Q: What does DFT-PBEsol give for Cu4OS (#215) (+1% uniaxial strain along [111])?
A: The computed band-gap energy is 1.13 eV.

Q: What does MACE-MPA-0 (machine-learned potential) give for TaNbCN (#123) (+2.4% biaxial strain in the (001) plane)?
A: The strain energy per atom is 27.21 meV per atom and the half-trace of the in-plane stress tensor (compression negative) is 15.51 GPa.

Task: estimate the DFT-r2SCAN result for TiMn2NbO8 (Cmmm) (remark: not the ground state).
Answer: N(E) within ~0.4 eV of E_F 0.189 states/eV per atom and spin polarization ratio near the Fermi energy 94.59 %

Task: estimate the PET-OMat-S (machine-learned potential) result for a sheet of MgGeI4 (on the lattice of CdGeI4).
Answer: minimum optical phonon frequency ω_min at the Γ point (imaginary modes negative) 47.25 cm-1

Q: What does WC give for TiMoRe2 (#225)?
A: The N(E) within ~0.2 eV of E_F is 0.400 states/eV per atom and the average v_F is 4.098 10⁵ m/s.

Task: estimate the PET-OMat-S (machine-learned potential) result for MgMnSc4Se8 (#216).
Answer: heat of formation -1.46 eV per atom

Q: What does DFT-HSE06 give for ScCrO3 (R3c)?
A: The computed band-gap energy is 4.16 eV.

Q: What does PBE0 give for MgVAsO6 (Cm) (+1.5% uniaxial strain along [001])?
A: The computed band-gap energy is 4.60 eV.

Task: estimate the GLLB-SC result for layered LiCoO2 (R-3m).
Answer: effective mass of electrons 1.74 m₀

Q: What does DFT-PBEsol give for Mg3SSe2 (#119)?
A: The minimum optical phonon frequency ω_min at the Γ point (imaginary modes negative) is 67.56 cm-1.

Task: estimate the DFT-PBEsol result for Nb2Se5 (#139) (at 2 GPa).
Answer: cell length a 6.755 Å, lattice parameter c 11.39 Å, density ρ 3.709 g/cc, ⟨d_NN⟩ 2.400 Å, shortest Se nearest-neighbour distance 2.346 Å and maximum distance from Se to its first-shell neighbors 2.441 Å

Task: estimate the PET-OMat-S (machine-learned potential) result for a nanosheet of H2ZnO2 (remark: without LO-TO splitting).
Answer: highest phonon wavenumber at q = 0 (without LO–TO splitting) 3787 cm-1

Q: What does DFT-r2SCAN give for CrP (chromium monophosphide) (#194) (remark: doubtful: a missing or small moment may come from starting with too little spin, or none)?
A: The average volume per atom is 12.2 Å3/atom.
In the lab, CrP (Pnma) shows a volume of 12.47 Å³/atom (diffraction).

Task: estimate the DFT-PBE result for InSe (Pnnm).
Answer: bulk modulus B_0 18 GPa
Experiment gives InSe (γ, R3m) a bulk modulus of 24 GPa (single crystal, single-crystal XRD).

Task: estimate the LAK result for α-silver difluoride (-1% uniaxial strain along [100]).
Answer: N(E) within ~0.4 eV of E_F 0.519 states/eV per atom

Q: What does MACE-MPA-0 (machine-learned potential) give for ordered HgS0.5Se0.5 (#156) (+1.2% biaxial strain in the (0001) plane) (remark: without LO-TO splitting)?
A: The highest phonon wavenumber at q = 0 (without LO–TO splitting) is 216 cm-1.

Q: What does DFT-PBEsol give for ordered Hf0.5Ti0.5O2 (#12) (+3% uniaxial strain along [010])?
A: The maximum distance from Hf to its first-shell neighbors is 2.134 Å and the mean strain normal to the load axis is -0.955 %.

Task: estimate the SevenNet-0+D3(BJ) (machine-learned potential) result for ordered Mg0.75Zn0.25O (#166) (-1% biaxial strain in the (0001) plane).
Answer: average volume per atom 9.3 Å3/atom

Task: estimate the HSEsol result for TiWO5 (#31) (+1% biaxial strain in the (001) plane, other dimensions held).
Answer: computed E_g^dir 3.338 eV

Task: estimate the DFT-PBEsol result for a nanosheet of SnSe (tin(II) selenide).
Answer: cell length a 4.228 Å, unit-cell parameter b 4.244 Å, ⟨d_NN⟩ 2.685 Å, vertical height h between the lowest and highest atoms 2.708 Å, shortest Sn nearest-neighbour distance 2.685 Å and maximum distance from Sn to its first-shell neighbors 3.068 Å

Task: estimate the DFT-PBEsol result for Sc2Nb2AuCu (#8).
Answer: heat of formation -0.13 eV per atom

Q: What does PET-OMAD-S (machine-learned potential) give for In4BPAs4 (#107)?
A: The minimum optical phonon frequency ω_min at the Γ point (imaginary modes negative) is -379.8 cm-1.

Q: What does DFT-PBEsol give for Na2TaNbO6 (#146) (+2% biaxial strain in the (0001) plane)?
A: The average volume per atom is 12.2 Å3/atom.

Q: What does SevenNet-l3i5 (machine-learned potential) give for WMo2C3 (#187)?
A: The bulk modulus B_0 is 382 GPa.